Computed values

| crystal | symmetry | case | measured | method | remark | cell volume per atom [Å^3/atom] |
|---|---|---|---|---|---|---|
| C15 Co2Ti | Fd-3m | - | volume = 12.55 Å³/atom (diffraction) | EAM (force field) | - | 13.1 |
| GaAl2As3 | I-4m2 | +2% uniaxial strain along [001] | - | PBE+D3(BJ) | - | 23.1 |
| rhombohedral SnHfO4 | R-3m | - | - | PET-OMAD-S (machine-learned potential) | - | 10.8 |
| NaLiC2 | C2/c | -1.5% biaxial strain in the (001) plane | - | GGA-PBE | - | 14.8 |
| alpha-cristobalite SiO2 | P41212 | - | volume = 14.40 Å³/atom (338 K, diffraction) | revPBE | - | 15.8 |
| HfTiSi4 | F222 | at 7.5 GPa | - | GGA-PBE | - | 14.6 |
| rhombohedral TaHf4C5 | R-3m | -1% (10-10) biaxial strain | - | PET-OMAD-S (machine-learned potential) | - | 11.8 |
| monoclinic Ni2PAsS2 | P21 | -2% (001) biaxial strain | - | GGA-PBE | - | 14.5 |
| orthorhombic SnGeN2 | Ima2 | +1.5% (001) biaxial strain | - | PW91 | - | 15.1 |
| monoclinic SnGe2Si | Cm | Cm site ordering, fraction of unlike pairs = 62% | - | GGA-PBE | - | 25.8 |
| CuMnO2 | C2/m | - | volume = 11.38 Å³/atom (diffraction) | GGA-PBE | not the ground state | 11.9 |
| rhombohedral WHf3C4 | R-3m | -1.2% (11-20) biaxial strain | - | SevenNet-0 (machine-learned potential) | - | 11.8 |
| orthorhombic Ti5Hf3Si8 | Pmm2 | P = 10 GPa | - | DFT-LDA | - | 14.0 |
| monoclinic Ge3TiO8 | C2/m | - | - | r²SCAN | - | 9.6 |
| orthorhombic Hg2CuAuSi2 | F222 | P = 5 GPa | - | SevenNet-l3i5 (machine-learned potential) | - | 17.6 |
| orthorhombic Zr3HfSe8 | Cmmm | - | - | GGA-PBEsol | - | 22.9 |
| SnO2 | P6222 | - | SnO2 (P42/mnm): volume = 11.92 Å³/atom (diffraction) | revPBE | - | 23.3 |
| trigonal Nb3Hf3C4 | P3m1 | P = 5 GPa | - | MACE-MPA-0 (machine-learned potential) | - | 14.0 |
| gamma′-Co3W | - | - | Co3W (P63/mmc): volume = 11.69 Å³/atom (diffraction) | GGA-PBEsol | - | 11.2 |
| orthorhombic SnZrPb2O6 | Amm2 | -2% (100) biaxial strain | - | r²SCAN | - | 13.9 |
| CaOsO3 | I4/mcm | +0.75% uniaxial strain along [110] | - | PET-MAD-S 1.6 (machine-learned potential) | - | 11.7 |
| Mg3MnZn2O6 | P3m1 | P3m1 order with 0% unlike pairs | - | SevenNet-0 (machine-learned potential) | - | 12.6 |
| cubic BaZrO3 | Pm-3m | - | volume = 14.73 Å³/atom (diffraction) | GGA-PBEsol | - | 14.7 |
| tetragonal WZrTe8 | P422 | +1.6% uniaxial deformation along [110] | - | GGA-PBEsol | - | 29.1 |
| trigonal SnZrHfO6 | P3m1 | P = 10 GPa | - | PET-OMAD-S (machine-learned potential) | - | 10.4 |
| Au2CuInSn4 | P2/m | - | - | MACE-MPA-0 (machine-learned potential) | - | 24.4 |
| SiGe | P-6m2 | -2% uniaxial strain along [11-20] | - | PET-OMat-S (machine-learned potential) | - | 21.7 |
| α-PbO2-type TiO2 | - | - | TiO2 (P42/mnm): volume = 10.40 Å³/atom (diffraction) | PET-OMAD-S (machine-learned potential) | - | 10.1 |
| AuYO2 | P4mm | - | - | DFT-LDA | - | 12.8 |
| tetragonal PtIrNa8O8 | P4/m | +1.2% uniaxial deformation along [110] | - | GGA-PBEsol | - | 13.3 |
| orthorhombic WTiZr2Si4 | Pmm2 | - | - | DFT-LDA | - | 15.9 |
| cubic TaGe | F-43m | - | - | GGA-PBEsol | - | 24.3 |